molybdenum digermanide (space group Pnma), +2% uniaxial strain parallel to [001]; SevenNet-0 (machine-learned potential); average volume per atom 16.2 Å³/atom [experimental value: unstrained MoGe2 (Pnma): volume = 15.65 Å³/atom (diffraction)]
CsKHCl (space group P4mm), +2.4% uniaxial strain parallel to [001]; PBEsol (remark: without LO-TO splitting); maximum zone-center phonon frequency (no LO-TO splitting) 554 1/cm
In2ScAlN4 (space group Pm), on the lattice of In2GaAlN4; r2SCAN+rVV10; calculated minimum vertical band gap 1.478 eV
Cd4Cr6O13 (space group I-43m); PBE+U; net magnetization 0.78 Bohr magnetons per atom
Cd2CrMnO5 (space group Ima2); r2SCAN; largest local spin magnetic moment μ_spin 4.000 μB
BiAsO4 (space group I41/a), +1% biaxial strain in the (001) plane; AM05; m_h* (harmonic average over directions) 1.019 m0
MgPbB4C4 (space group P2/m); PBE; Pb-site bond length averaged over the 14 nearest neighbours 2.907 Å
ordered Si0.5Ge0.25Sn0.25 (space group Pmm2); rSCAN; average DOS within approximately ±0.2 eV of the Fermi level 0.086 states/eV per atom
SnWO5 (space group I4mm); LAK; calculated bandgap energy 2.70 eV
Ta8C5 (space group R-3m), +3% uniaxial strain parallel to [0001]; MACE-MPA-0 (machine-learned potential); energy difference ΔE with respect to the unstrained lattice 10.50 meV/atom; longitudinal stress in uniaxial tension (+) or compression (−) 8.499 GPa
alpha-trizinc divanadate, +1.6% equibiaxial strain in (100); PBE (remark: doubtful); electron effective mass m* 3.60 m0
ordered In0.75Ga0.25Se0.75S0.25 (space group P3m1), +0.75% equibiaxial strain in (0001); PBE+D3(BJ); average volume per atom 27.7 Å³/atom